Calculated properties

PET-OMat-S (machine-learned potential) gives ordered Mg$_{0.4}$Hg$_{0.6}$S in R$\bar{3}$m a V/N of 20.3 Å^3/atom.
B1WC predicts that ordered Ga$_{0.75}$Al$_{0.25}$N in I$\bar{4}$2m ([001] axis strained uniaxially by -1.5%) has a calculated direct band gap of 3.520 eV. Experimentally, Ga0.75Al0.25N (alloy, P63mc) has a band gap of 3.95 eV (film, 106 nm, 300 K, spectroscopic ellipsometry).
r2SCAN+D3(BJ)-ATM gives Zn$_{3}$Hg$_{2}$S$_{2}$Te$_{3}$ in Imm2 a formation enthalpy of -0.48 eV/atom.
HISS gives TaTiSi in P4/nmm a mean density of states in a window of roughly ±0.2 eV centred on E$_{F}$ of 0.396 states/eV per atom.
OFR2 gives CaNiPb in P4/nmm a V/N of 22.7 Å^3/atom.
PET-OMAD-S (machine-learned potential) predicts that AlGa$_{2}$Sc$_{2}$As$_{5}$ in I$\bar{4}$m2 (remark: without LO-TO splitting) has a highest Γ-point phonon frequency of 354 cm^-1.
rVV10 gives PbLu$_{2}$Cl$_{2}$ in R$\bar{3}$m a B$_{0}$ of 28 GPa.
PBEsol gives NiPdGeSi in Pmc2$_{1}$ a frequency of the lowest Γ-point optical mode (negative values denote imaginary frequencies) of 118.2 cm^-1, an electron-phonon coupling strength λ of 0.278 and an electronic mean free path ℓ at room temperature of 10.78 nm.